{"formula": "ordered Ge0.25Si0.75", "sg": "P2/m", "case": "ε_biax = -0.5% in the (010) plane", "xc": "HSE06 hybrid DFT", "maximum first-shell bond length around silicon [Å]": 2.404, "strain perpendicular to the (010) plane [%]": 0.226}
{"formula": "GaSiTe3", "sg": "C2/m", "xc": "r2SCAN+rVV10", "remark": "without LO-TO splitting", "top zone-centre optical mode [cm^-1]": 479}
{"formula": "Au2CdSiSe2Te2", "sg": "Fmm2", "xc": "r2SCAN meta-GGA", "theoretical E_gap [eV]": 0.00}
{"formula": "Al3AsSb2", "sg": "P3m1", "xc": "GGA-PBEsol", "remark": "without LO-TO splitting", "top zone-centre optical mode [cm^-1]": 354}
{"formula": "NTaV", "sg": "P31m", "xc": "MACE-MPA-0 (machine-learned potential)", "G_VRH [GPa]": 89.21, "Hill Young's modulus E_H [GPa]": 239.2, "elastic tensor component C11 [GPa]": 361.2, "elastic tensor component C12 [GPa]": 182.9, "elastic tensor component C13 [GPa]": 191.1, "elastic tensor component C33 [GPa]": 401.4}
{"formula": "BaIn2Se3Te", "sg": "C2", "xc": "MVS", "theoretical E_gap [eV]": 2.69}
{"formula": "Cd2Zn", "sg": "Fm-3m", "case": "constrained to the ZnSn2 lattice", "xc": "GGA-PBEsol", "remark": "doubtful: two programs disagree under PBEsol", "intrinsic resistivity at 300 K [μΩ·cm]": 13.4}
{"formula": "AlCu2GaO4", "sg": "P-6m2", "xc": "r2SCAN+D4", "m_e* [mₑ]": 0.70}
{"formula": "MgCu2SiO3Se", "sg": "Cm", "xc": "r2SCAN meta-GGA", "remark": "without LO-TO splitting", "top zone-centre optical mode [cm^-1]": 920}
{"formula": "PRhSe", "sg": "P213", "case": "P = 10 GPa", "xc": "HSE06 hybrid DFT", "theoretical direct band gap [eV]": 2.266}
{"formula": "AcAg2BS4", "sg": "I222", "xc": "GGA-PBEsol", "K_0 [GPa]": 80}
{"formula": "permingeatite (Cu3SbSe4)", "xc": "HSE06 hybrid DFT", "volume per atom [Å³ per atom]": 22.9, "lab value": "volume 22.59 Å³/atom (diffraction)"}
{"formula": "Hf2In2N", "sg": "R-3m", "xc": "r2SCAN meta-GGA", "lowest zone-center optical phonon frequency (negative if imaginary) [cm^-1]": 57.60}
{"formula": "B2W2Zr", "sg": "I4/mmm", "xc": "r2SCAN meta-GGA", "formation enthalpy [eV per atom]": -0.36}
{"formula": "N2VW2Zr", "sg": "Amm2", "xc": "HSE06 hybrid DFT", "volume per atom [Å³ per atom]": 12.5}
{"formula": "HfScNi4Si4", "sg": "Cmmm", "xc": "DFT-LDA", "volume per atom [Å³ per atom]": 13.0}